Calculated properties

PBEsol predicts that Pd<sub>3</sub>Cu<sub>3</sub>Sn<sub>2</sub> intermetallic in P-6m2 has an atomic volume of 14.9 Å^3/atom. PET-MAD-S 1.6+D3(BJ) (machine-learned potential) predicts that B<sub>2</sub>NP in Amm2 (uniaxially strained by -1.5% along [100]) has an atomic volume of 10.4 Å^3/atom. Stillinger-Weber (force field) gives sphalerite zinc selenide (+0.75% (001) biaxial strain) an atomic volume of 22.9 Å^3/atom. In the lab, unstrained ZnSe (F-43m) shows a volume of 22.55 Å³/atom (diffraction). WC gives zinc-blende BP in F-43m (-0.75% uniaxial strain along [111]) an atomic volume of 11.7 Å^3/atom. Experimentally, unstrained BP (F-43m) has a volume of 11.77 Å³/atom (diffraction). LDA predicts that cubic mercuric fluoride has an atomic volume of 13.6 Å^3/atom. Experimentally, it has a volume of 14.17 Å³/atom (diffraction). SevenNet-0 (machine-learned potential) gives the scandium aluminum nitride ScAl<sub>2</sub>N<sub>3</sub> in I-4m2 (uniaxially strained by -0.5% along [110]) an atomic volume of 11.9 Å^3/atom. r2SCAN gives CuRu3 in P4/mmm an atomic volume of 13.1 Å^3/atom. PBEsol gives the magnesium gold antimonide MgAuSb in F-43m an atomic volume of 22.4 Å^3/atom. PBEsol predicts that InGaSbP<sub>3</sub> in P3m1 has an atomic volume of 24.2 Å^3/atom. revPBE predicts that rock-salt SrSe in Fm-3m (-1.6% uniaxial strain along [110]) has an atomic volume of 32.0 Å^3/atom. When unstrained SrSe (Fm-3m) is measured, the volume is 30.23 Å³/atom (diffraction). PBEsol gives CdAs2O6 in P-31m an atomic volume of 11.3 Å^3/atom. In the lab, it shows a volume of 10.91 Å³/atom (293 K, diffraction). r2SCAN gives D022 niobium trialuminide (P = 15 GPa) an atomic volume of 14.4 Å^3/atom. LDA predicts that zinc-blende InP in F-43m (+2% uniaxial strain along [111]) has an atomic volume of 24.9 Å^3/atom. Measurements on unstrained InP (F-43m) find a volume of 25.41 Å³/atom (diffraction). LDA gives NbW<sub>2</sub> intermetallic in I4/mmm an atomic volume of 16.0 Å^3/atom. PET-OMat-S (machine-learned potential) predicts that body-centered cubic molybdenum (-0.8% (001) biaxial strain) has an atomic volume of 15.6 Å^3/atom. Experimentally, unstrained Mo (Im-3m) has a volume of 15.59 Å³/atom (diffraction). r2SCAN predicts that beta-molybdenum diboride in R-3m has an atomic volume of 9.1 Å^3/atom. As measured, MoB2 (P6/mmm) has a volume of 8.14 Å³/atom (diffraction).